C6H6N2OS2 (P21), at 1 GPa by r2SCAN+D3(BJ) (remark: doubtful: two programs disagree under rVV10) → b-axis length 4.545 Å
HgGeS (Pmn21) by GGA-PBEsol (remark: doubtful) → b-axis length 7.299 Å
CO2 (C2/c) by r2SCAN+D3(BJ) → b-axis length 6.120 Å, theoretical density 1.599 g/cc, avg. NN distance rNN 1.160 Å, ∠(a, c) of the conventional cell 103.1 °, shortest center-to-vertex distance in the C coordination polyhedron 1.160 Å, longest C–neighbour distance in the first coordination sphere 1.160 Å; vs experiment: CO2 (solid, Pa-3): density 1.565 g/cm³ (193 K)
K2Cu2TiSe4 (C222) by HSE (remark: doubtful: two programs disagree under PBEsol) → b-axis length 13.42 Å
C7H8Se (P21, No. 4), under an applied pressure of 1 GPa by r2SCAN+D3(BJ) → b-axis length 4.734 Å, lattice parameter c 12.30 Å, theoretical density 1.821 g/cc, avg. NN distance rNN 1.152 Å, shortest center-to-vertex distance in the H coordination polyhedron 1.080 Å, longest H–neighbour distance in the first coordination sphere 1.475 Å
C30H36Br2N2O4 (P-1, No. 2) by HSE06+D3 → b-axis length 8.269 Å, lattice parameter c 18.26 Å, theoretical density 1.556 g/cc, avg. NN distance rNN 1.168 Å; vs experiment: a = 4.681, b = 8.334, c = 18.206 Å (153 K, X-ray diffraction, on the paper's own axes)
C3H5N5 (P21/c, No. 14) by r2SCAN+D3(BJ) → b-axis length 6.735 Å, theoretical density 1.622 g/cc, avg. NN distance rNN 1.166 Å, ∠(a, c) of the conventional cell 111.2 °, shortest center-to-vertex distance in the H coordination polyhedron 1.025 Å, longest H–neighbour distance in the first coordination sphere 1.091 Å
C2H8ClNOSi (P-1, No. 2) by r2SCAN+D3(BJ) → b-axis length 6.362 Å, lattice parameter c 8.658 Å, theoretical density 1.414 g/cc, avg. NN distance rNN 1.299 Å